Task: estimate the PBE result for NaCl-type tin selenide(001) surface (9.0 Å thick film).
Answer: ionization energy 3.97 eV
In experiments on SnSe (orthorhombic (GeS-type, Pnma)), the ionisation energy is 4.92 eV ((100) face, XPS secondary cut-off).